formula; space group; theory; calculated Eg [eV]; measured
La4Ti3O12; R-3; HSE; 4.57; band gap 3.9 eV (powder, diffuse reflectance)
Ag2BeSiO4; I-4, #82; HSE; 2.65; -
PaSbO5; C2/c, #15; an optimally tuned hybrid with spin-orbit coupling; 5.16; -
Ba3ZrTi2O9; P-3m1, #164; r²SCAN; 2.55; -